Simulation summary

| Compound | Space group | Case | Method | Remark | Computed band gap [eV] | experiment |
|---|---|---|---|---|---|---|
| Pb10S9Se | C2/m | +4.5% uniaxial strain along [001], other dimensions held | DFT-r2SCAN | doubtful: the cells may differ in a second way, such as a distortion that only some of them made, so their differences needn't come from the stated change | 0.7 | - |
| orthorhombic Hf2O6PbSr | Pmm2 | (001) in-plane biaxial strain of +1.5% | DFT-PBE | - | 3.1 | - |
| trigonal AlGaInP3 | P3m1 | [1-100] axis strained by -2.25%, remaining dimensions unchanged | GW (G0W0@PBE) | - | 1.7 | - |
| matlockite (PbFCl) | P4/nmm | at 2 GPa | PBE0@PBE | - | 5.2 | PbFCl (P4/nmm) at ambient pressure: band gap 5.2 eV (single crystal, reflection spectroscopy) |